GeSb2Te4 [I-4m2] by hybrid DFT (HSE06) => theoretical electronic band gap 0.00 eV
LuFeNSe [#123] by PBEsol+SOC (remark: not the ground state) => DOS within ~0.2 eV of E_F 1.025 states/eV per atom, largest atomic spin magnetic moment 2.905 μ_B, maximum on-site orbital magnetic moment (absolute value) 0.081 μ_B
Ru2IrCo3Ni2 [#47], (001) biaxial strain, ε = +0.75% by DFT (PBEsol) => unit-cell edge length a 3.602 Å, b 3.631 Å, length of lattice vector c 7.160 Å, mass density 12.21 g/cm3, mean NN distance 2.516 Å, minimum first-shell distance around Ni 2.496 Å
ordered Cd0.5Zn0.5Te [#160] by optB88-vdW (remark: without LO-TO splitting) => ω_max(Γ) 174 cm⁻¹
CoMn [#156], (10-10) biaxial strain, ε = +1.2% by DFT-LDA => DOS within ~0.2 eV of E_F 1.588 states/eV per atom, average Fermi velocity 2.236 10⁵ m/s, spin polarization near E_F -1.25 %, largest atomic spin magnetic moment 0.953 μ_B
InAl2As2Sb [#8] by AM05 => electron band mass 0.07 m_e
YbBiO2 [#166] by OFR2 => DOS within ~0.2 eV of E_F 0.284 states/eV per atom, average Fermi velocity 5.252 10⁵ m/s
VCr7 [I4/mmm] by DFT (r2SCAN) => DOS within ~0.2 eV of E_F 0.537 states/eV per atom
HfZrPtSe6 [Cm] by DFT (r2SCAN) (remark: doubtful) => electron band mass 1.17 m_e
Cu2MnSiS3Se [#8] by r2SCAN0 => theoretical electronic band gap 3.48 eV
C51H33Cl3O4S4 [P1], at 2 GPa by PET-OMat-S+D3(BJ) (machine-learned potential) => average volume per atom 9.7 Å³ per atom [experiment: C51H33Cl3O4S4 (P1) at ambient pressure: volume = 11.00 Å³/atom (150 K, diffraction)]
Cs2ThCl6 [Fm-3m] by PBEsol0 => theoretical minimum direct band gap 7.171 eV
Rb2Ga2PbSn [#99] by DFT (PBEsol) (remark: doubtful) => DOS within ~0.2 eV of E_F 0.426 states/eV per atom
AgAu3Bi4O8 [R-3m] by DFT (PBEsol) => θ_D from elastic constants 170.8 K
HfZnGa [#194] by DFT (PBEsol) => enthalpy of formation -0.42 eV/atom
Co6Ga5Ge [#65], AFM stacking of FM (001) layers by DFT (PBEsol) => average volume per atom 11.7 Å³ per atom
Cu2InGa4 [#12], (100) biaxial strain, ε = +1.5% by SOGGA => average volume per atom 16.8 Å³ per atom
Si2H4O2SSe [#7], under 3 GPa by HSE06+D3 (remark: doubtful: the k-points may have missed a band edge, or a crossing of bands) => electron band mass 1.00 m_e
Na2LiRhH6 [P-3m1] by DFT (r2SCAN) => lowest Γ-point phonon frequency excluding acoustic modes (imaginary reported as negative) 135.9 cm⁻¹
TaRhCoPt [#47], -1% [001] uniaxial strain by DFT (PBEsol) => average volume per atom 13.7 Å³ per atom
Nb2Co4Pt3 [#164] by DFT (PBEsol) => DOS within ~0.2 eV of E_F 1.307 states/eV per atom, spin polarization near E_F -45.06 %, largest atomic spin magnetic moment 1.320 μ_B, MAE (positive for easy axis) -0.249 meV/atom, E_MCA/V (easy axis positive) -2.983 MJ/m³, orbital magnetic moment of the most magnetic element 0.024 μ_B
SnIrF6 [#148], at the lattice parameters of PbIrF6 by DFT (r2SCAN) => DOS within ~0.2 eV of E_F 0.172 states/eV per atom, spin polarization near E_F 25.50 %, largest atomic spin magnetic moment 0.297 μ_B
TiNb2Ru4Al [#166], +2% (0001) biaxial strain, out-of-plane dimension fixed by hybrid DFT (HSE06) => DOS within ~0.2 eV of E_F 0.233 states/eV per atom, strain energy per atom 20.74 meV/atom, mean in-plane normal stress in the tension-positive convention 10.82 GPa
YSc2In2N5 [R3m] by DFT (PBEsol) => enthalpy of formation -1.12 eV/atom